Simulation summary

r2SCAN predicts that Pt5Au (C2/m) has a volume of 16 Å³ per atom.
In experiments on NiSe2 (Pa-3), the volume is 17.67 Å³/atom (diffraction). r2SCAN gives NiSe2 (C2/m) a volume of 18 Å³ per atom.
r2SCAN predicts that Li2CuP4O12 (P-1) has a volume of 12 Å³ per atom.
r2SCAN gives Ca4PtGe3 (Pmm2) a volume of 25 Å³ per atom.
r²SCAN+rVV10 gives C15H14N3O2Pd (P-1) a volume of 10 Å³ per atom.
r²SCAN+rVV10 predicts that FrK2At3 (P-3m1) has a volume of 51 Å³ per atom.
r²SCAN+rVV10 gives KLiMgBr4 (P21/m) a volume of 29 Å³ per atom.
r2SCAN predicts that Cu6AuGe (P-6m2) has a volume of 13 Å³ per atom.
r²SCAN+rVV10 predicts that Cs5BaI6 (C2/m) has a volume of 53 Å³ per atom.
r2SCAN gives Li3U2HfS6 (C2/m) a volume of 20 Å³ per atom.
r²SCAN+rVV10 gives K2YInCl6 (R3) a volume of 32 Å³ per atom.
r2SCAN predicts that MgRhSi (P4/nmm) has a volume of 16 Å³ per atom.
r²SCAN+rVV10 gives Tl2SnCl4F2 (C2/m) a volume of 24 Å³ per atom.
r2SCAN gives TlNpO3 (P4/mbm) a volume of 16 Å³ per atom.
r²SCAN+U+rVV10 gives Tl2LaMnBr8 (P-1) a volume of 32 Å³ per atom.
r²SCAN+rVV10 gives CsCdBr2F (P4/mmm) a volume of 28 Å³ per atom.